compound & symmetry & system & method & remark & result & observed \\
\hline
TiW2MoS8 & #156 & +3% uniaxial strain along [11-20], other dimensions held & PBE+D3(BJ) & - & mean nearest-neighbour distance 2.407 Å; shortest W–X distance (X in the first shell) 2.410 Å; longest W bond length in the first coordination shell 2.431 Å & - \\
InGaAlSb3 & #186 & - & DFT (PBEsol) & - & C44 20.02 GPa; isotropic Poisson ratio (VRH) 0.284; hardness (Vickers, empirical estimate) 3.659 GPa; longitudinal wave velocity of the polycrystalline aggregate 3.933 km/s; transverse acoustic velocity vT in polycrystalline form 2.161 km/s; Debye temperature from elastic constants 228.9 K & - \\
Al5As3Sb2 & #5 & - & DFT (PBE) & - & average distance from the Al site to its 4 nearest neighbors 2.570 Å & - \\
CaRuO3 & #140 & - & DFT (LDA) & doubtful & mean atomic volume 11.0 Å3/atom & CaRuO3 (Pnma): volume 11.29 Å³/atom (diffraction) \\
CdTiN2 & #166 & - & DFT (PBEsol) & - & formation enthalpy -0.70 eV per atom & - \\
Ba4SbNbS8 & #12 & - & vdW-DF-C09 & doubtful: the average over energy may be far from the value at the Fermi level itself, and can even change the other way & mean density of states in a window of roughly ±0.4 eV centred on EF 0.186 states/eV per atom & - \\
B1 NbC & - & - & DFT (PBE) & - & mean atomic volume 11.3 Å3/atom & volume 11.16 Å³/atom (diffraction) \\
BiRuO3 & Pm-3m & - & DFT (PBEsol) & - & formation enthalpy -0.77 eV per atom & - \\
Tl2ClBr & #123 & - & MACE-MPA-0 (machine-learned potential) & - & formation enthalpy -1.02 eV per atom & - \\
AlHf2VO8 & #82 & - & PET-OMat-S (machine-learned potential) & - & minimum optical phonon frequency ω_min at the Γ point (imaginary modes negative) 122.1 cm⁻¹ & - \\
WMoTe4 & #6 & +4.5% shear strain between [010] and [001] & rVV10 & - & mean nearest-neighbour distance 2.779 Å; shortest Mo–X distance (X in the first shell) 2.736 Å; longest Mo bond length in the first coordination shell 2.909 Å & - \\
ZnSiO3 & #62 & - & DFT (PBEsol) & without LO-TO splitting & highest phonon wavenumber at q = 0 (without LO–TO splitting) 817 cm⁻¹ & - \\
SnO & - & isolated sheet, +2.4% uniaxial strain along a shortest lattice vector & DFT (r2SCAN) & - & EA 2.31 eV & - \\
TiMoSi4 & #67 & - & DFT (LDA) & doubtful: it includes the strain energy of another functional's geometry & formation enthalpy -0.53 eV per atom & - \\
InAlAsSb & P3m1 & -3% uniaxial strain along [11-20] & DFT (r2SCAN) & - & mean density of states in a window of roughly ±0.2 eV centred on EF 0.017 states/eV per atom & - \\
LuBa2Cu3O6 & #123 & -1.6% biaxial strain in the (001) plane & PET-MAD-S 1.6 (machine-learned potential) & - & strain energy per atom 7.243 meV per atom; average of the two in-plane principal stresses (tension taken as positive) -5.087 GPa & - \\